DFT results

According to r2SCAN, FrLiHgS2 (I-4m2) (strained +0.75% in shear between [110] and [001]) has a lowest zone-center optical phonon frequency (negative if imaginary) of 39.05 cm-1, a mean electronic dielectric constant ε∞ of 5.160 and a static refractive index n(0) averaged over directions of 2.272.
At the vdW-DF2 level, Sn3Si2C3 (Fmm2) shows a N(E) within ~0.2 eV of EF of 0.559 states/eV per atom.
At the HSE06 level, Mg2LaCdP3 (P63/mmc) shows a Debye temperature ΘD from the average sound velocity of 355.2 K.
At the LDA level, In2GaAl3As6 (P-4m2) shows an average volume per atom of 23.9 Å³/atom.
According to r2SCAN, MnTe (Cmc21) ((100)-plane biaxial strain: -1.2%) has a maximum phonon frequency at Γ (simulation cell) of 193.3 cm-1, a maximum site-projected spin moment of 4.464 μ_B, an energy difference ΔE with respect to the unstrained lattice of 1.579 meV atom⁻¹ and an average in-plane normal stress (+ tensile, − compressive) of -0.661 GPa. In experiments on unstrained MnTe (NiAs type, P63/mmc), the ordered moment is 5 μB (for Mn).
According to MEAM (force field), MnFe3Co2Ni2 (C222) has a G_Hill of 66.12 GPa, a modulus of elasticity (Hill average) of 177.5 GPa, a maximum phonon frequency at Γ (simulation cell) of 296.6 cm-1, a formation energy referenced to the I-4m2 phases of Mn2CoNi and Fe2CoNi of 0.515 meV atom⁻¹, a ν (Hill average) of 0.343 and a polycrystalline longitudinal elastic wave velocity vl of 5.777 km s⁻¹.
According to r2SCAN, NbRu5Al4 (P4/mmm) has a phonon-limited in-plane resistivity ρab at 300 K of 10.57 μΩ·cm, a phonon-limited electrical resistivity ρc at 300 K of 29.92 μΩ·cm, an EPC constant λ of 0.351 and an average distance an electron travels between collisions at 300 K of 9.882 nm.
According to optPBE-vdW, Ti8ZnCd (Cmmm) has an enthalpy of formation of -0.03 eV per atom.
At the r2SCAN level, NaLa2TaS6 (R3) (remark: doubtful) shows an electron effective mass of 1.82 mₑ.
According to HSE06+BSE, MgCaO2 (Pmmn) has a lowest direct exciton binding energy of 0.665 eV and a n at 589 nm including e–h interaction of 1.897.
According to GAM, InGaAl2N4 (Pmm2) has a static dielectric constant κ of 10.6.
At the r2SCAN level, Zr2InAl (Cmmm) shows a bulk resistivity at room temperature of 20.5 μΩ·cm.
At the PET-MAD-S 1.6+D3(BJ) (machine-learned potential) level, MoBr6 (P-31m) (P = 1.5 GPa) shows a lowest zone-center optical phonon frequency (negative if imaginary) of 55.89 cm-1.
At the PBEsol level, Ga5Al3P8 (R3m) shows an enthalpy of formation of -0.47 eV per atom.
According to PBEsol+D3(BJ), InAl3N3P (P3m1) (remark: doubtful: it includes the strain energy of another functional's geometry) has an enthalpy of formation of -0.67 eV per atom.
According to HSE06, CMo2 (P-3m1) (-0.75% biaxial strain in the (10-10) plane) has a computed energy gap of 0.00 eV. In experiments on unstrained CMo2 (hexagonal, L'3 type, P63/mmc), the band gap is 0 eV (a metal, no gap).
According to PBEsol, Cd4Al (Immm) (in the Mg4Al lattice) has a computed energy gap of 0.00 eV.
According to rVV10, AgAuCl4 (C2/c) (-1% biaxial strain in the (001) plane) (remark: without LO-TO splitting) has a highest-frequency Γ mode without LO–TO splitting of 323 cm-1.
At the PBEsol level, Li2BeGeSe4 (I-4) shows an average volume per atom of 21.3 Å³/atom.
At the PBEsol level, FeB (Cmcm) (strained +4.5% in shear between [100] and [001]) (remark: without LO-TO splitting) shows a highest-frequency Γ mode without LO–TO splitting of 757 cm-1.
At the PBEsol level, Al4PAs2Sb (R3m) shows an electron effective mass of 0.33 mₑ.
According to SevenNet-l3i5 (machine-learned potential), Zn2Sc2Zr (I4/mmm) has a G_Hill of 20.85 GPa, a modulus of elasticity (Hill average) of 56.71 GPa, an elastic modulus C11 of 90.47 GPa, an elastic modulus C12 of 50.59 GPa, an elastic modulus C13 of 60.93 GPa and an elastic modulus C33 of 82.80 GPa.
According to r2SCAN+D3(BJ), CsKLuInCl6 (R3) (remark: doubtful: it includes the strain energy of another functional's geometry) has an enthalpy of formation of -2.20 eV per atom.
According to PBEsol, Li3NbO4 (Imm2) (remark: doubtful) has a hole eff. mass (directional harmonic avg.) of 3.229 mₑ.
At the optB88-vdW level, P2Se3 (P-3m1) (in the As2Se3 lattice) (remark: doubtful: the gap is so narrow that the bands may be crossed or inverted) shows a computed lowest direct bandgap of 0.434 eV.
According to LDA, chalcopyrite AgGaS2 (I-42d) has a computed energy gap of 0.94 eV. In the lab, it shows a band gap of 2.7 eV (77 K, photoluminescence excitation).
According to PBEsol, ScPt6Cu (P4/mmm) has a bulk resistivity at room temperature of 14.9 μΩ·cm.
According to r2SCAN, IrCuAl4 (R-3m) has an average volume per atom of 16.3 Å³/atom.
At the PBEsol level, Zr2Sn (P4/nmm) shows a N(E) within ~0.4 eV of EF of 0.798 states/eV per atom and a maximum phonon frequency at Γ (simulation cell) of 235.0 cm-1.
According to PET-OMAD-S (machine-learned potential), Ti4Pt4SiGe3 (P-43m) has an average volume per atom of 17.1 Å³/atom.
According to HSE06, Ba3PbZr2O9 (P-3m1) (remark: doubtful) has a hole eff. mass (directional harmonic avg.) of 1.180 mₑ.
At the SevenNet-0+D3(BJ) (machine-learned potential) level, Hf3ZrO8 (P2/m) shows an enthalpy of formation of -3.56 eV per atom.